Simulation summary

MACE-MPA-0 (machine-learned potential) run on CsAlSiO4 (space group Pna21), +1.2% shear strain between [010] and [001] finished: strain energy = 0.369 meV atom⁻¹, τ_shear = 0.574 GPa
DFT (PBEsol) run on Pd5PtGe3 (space group Amm2, #38), -3% biaxial strain in the (001) plane finished: maximum distance from Ge to its first-shell neighbors = 2.828 Å, strain perpendicular to the (001) plane = 4.644 %
r2SCAN meta-GGA run on Cs2VW5O18 (space group Cmmm) finished: maximum local spin moment = 0.750 Bohr magnetons
MACE-MPA-0 (machine-learned potential) run on Sr2PbSnO6 (space group P4/mmm) (remark: without LO-TO splitting) finished: top zone-centre optical mode = 678 1/cm
PET-MAD-S 1.6 (machine-learned potential) run on β-K2CO3 finished: V/N = 15.5 Å³ per atom [measured: K2CO3 (P21/c): volume 15.71 Å³/atom (diffraction)]
MACE-MPA-0 (machine-learned potential) run on rock-salt LaS (space group Fm-3m) finished: V/N = 25.4 Å³ per atom [measured: volume 24.24 Å³/atom (diffraction)]
DFT (PBEsol) run on L10 NiFe, -1.5% biaxial strain in the (001) plane finished: strain perpendicular to the (001) plane = 1.434 %
r²SCAN+rVV10 run on ReWS2Se2 (space group P3m1, #156) finished: V/N = 19.1 Å³ per atom
DFT (PBE) run on Pt6GeSi2 (space group P-62m, #189), -2% uniaxial strain along [11-20] finished: D(E) averaged from about 0.2 eV below to about 0.2 eV above EF = 0.213 states/eV per atom
r2SCAN meta-GGA run on FePd (space group R-3m) finished: E_form = -0.03 eV per atom
DFT (PBE) run on VNbSe4 (space group Pmma, #51) finished: bulk elastic modulus = 35 GPa
DFT (PBEsol) run on GeC, free-standing 2D crystal, +1.6% uniaxial strain along a shortest lattice vector finished: mean distance to the closest neighbouring atom = 1.870 Å, distance between the outermost atomic planes = 0.000 Å, minimum first-shell distance around Ge = 1.870 Å, maximum distance from Ge to its first-shell neighbors = 1.881 Å, in-plane lateral strain = -0.541 %
PET-MAD-S 1.6 (machine-learned potential) run on ordered Ba0.5Sr0.5FCl (space group Imma, #74), +1.5% uniaxial strain along [001] finished: V/N = 21.9 Å³ per atom
DFT (PBE) run on Ti5Nb (space group Pmmm, #47) finished: V/N = 17.4 Å³ per atom
PET-OMat-S (machine-learned potential) run on Pd3Nb2Te8 (space group Pbam, #55) finished: E_form = -0.44 eV per atom
SevenNet-l3i5 (machine-learned potential) run on Cu4AlVO8 (space group P2/m, #10) finished: lowest ω_opt(Γ) (< 0 if imaginary) = -175.2 1/cm
DFT (PBEsol) run on Ni7Au (space group Fm-3m), +3% shear strain between [110] and [001] finished: net magnetization = 0.50 Bohr magnetons per atom
PET-MAD-S 1.6 (machine-learned potential) run on In2AlNP2 (space group P3m1, #156), at 4.5 GPa finished: V/N = 19.4 Å³ per atom
DFT (PBE) run on HfTi2SiO8 (space group Pmm2, #25) finished: hole conductivity effective mass (directional harmonic mean) = 1.919 m_e
DFT (PBE) run on VNbO4 (space group Cmmm, #65) finished: E_form = -2.47 eV per atom
GW (G0W0@PBE) run on LaOI (space group P4/nmm, #129) (remark: doubtful) finished: calculated E_gap = 6.08 eV [measured: optical gap 4.82 eV (powder, diffuse reflectance edge)]
revPBE run on rock-salt GaN (space group Fm-3m) finished: V/N = 9.9 Å³ per atom [measured: GaN (P63mc): volume 11.52 Å³/atom (diffraction)]
DFT (PBEsol) run on ordered Mg0.5Zn0.5S0.5Se0.5 (space group R3m, #160) finished: hole conductivity effective mass (directional harmonic mean) = 0.319 m_e
DFT (PBE) run on rhombohedral Bi (space group R-3m) finished: V/N = 36.9 Å³ per atom [measured: volume 34.99 Å³/atom (4 K, diffraction)]
DFT (PBE) run on CaGaAlTe4 (space group I222, #23) finished: hole conductivity effective mass (directional harmonic mean) = 0.268 m_e
PBE0@PBE run on ordered Ge1.5Sn1.5N4 (space group Pm, #6) finished: calculated E_gap = 2.68 eV
GFN1-xTB (tight binding) run on Ga4AlAs5 (space group I-4) finished: Debye temperature from elastic constants = 279.4 K
DFT (PBEsol) run on PbAlGeH (space group P3m1) finished: D(E) averaged from about 0.2 eV below to about 0.2 eV above EF = 0.120 states/eV per atom
DFT (PBEsol) run on HfTiMoN3 (space group P3m1, #156) finished: calculated E_gap = 0.00 eV
GFN1-xTB (tight binding) run on Ga2AlP3 (space group I-4m2, #119) finished: V/N = 22.1 Å³ per atom
MACE-MPA-0 (machine-learned potential) run on CuInOS (space group Pmm2, #25) finished: bulk elastic modulus = 64 GPa
DFT (PBEsol) run on NbVN2 (space group Pmma, #51) finished: crystallographic density Dx = 7.529 g/cm3, mean distance to the closest neighbouring atom = 2.117 Å